Calculated properties

1. Ta3VC2 (P3m1): r²SCAN mean atomic volume 13 Å³ per atom
2. wurtzite GaP (P6_3mc): PET-MAD-S 1.6+D3(BJ) (machine-learned potential) mean κ_lat (T = 300 K) 107.9 W/(m·K), κph(300 K) perpendicular to the c axis 110.4 W/(m·K), lattice thermal conductivity κL along c at room temperature 102.8 W/(m·K), direction-averaged lattice contribution to the thermal conductivity at room temperature with every element isotopically pure 118.2 W/(m·K); vs lab value: GaP (F-43m): thermal conductivity = 100 W/(m K) (300 K), thermal conductivity = 110 W/(m K) (298 K, undoped); GaP (zincblende, F-43m): thermal conductivity = 110 W/(m K) (298 K)
3. beta-cristobalite SiO2 (I-42d), biaxial ε∥ = -4.5%, (110) plane: HSE06@PBE calculated minimum direct band gap 8.060 eV; vs lab value: unstrained SiO2 (P42/mnm): optical gap = 8.75 eV (single crystal, 290 K, optical absorption threshold)
4. α-LiAlO2 (R-3m), -0.8% biaxial strain in the (11-20) plane: PBEsol me* 0.52 m₀
5. fluorite CdF2: LDA harmonic average of the effective mass of holes over crystal directions 2.739 m₀
6. B1 LiCl: PBE K0 32 GPa; vs lab value: bulk modulus = 29.7 GPa (ultrasonic)
7. rock-salt ZnO (Fm-3m): PBEsol ν_VRH 0.335, longitudinal wave velocity of the polycrystalline aggregate 6.354 km s⁻¹, transverse wave speed cT in a polycrystalline solid 3.163 km s⁻¹, elastic Debye temperature θD 494.4 K; vs lab value: ZnO (P63mc): Poisson's ratio = 0.35, Debye temperature = 416 K; ZnO (hexagonal, point group 6mm, P63mc): longitudinal speed of sound = 6400 m/s, or 6.4 km/s (single crystal, extensional mode); ZnO (zincite, P63mc): transverse speed of sound = 2.95 km/s
8. TiSiC2 (P-4m2): PBEsol harmonic average of the effective mass of holes over crystal directions 1.201 m₀, shear modulus (VRH average) 56.72 GPa, polycrystalline Young's modulus (Hill) 154.8 GPa, C11 357.9 GPa, C12 69.01 GPa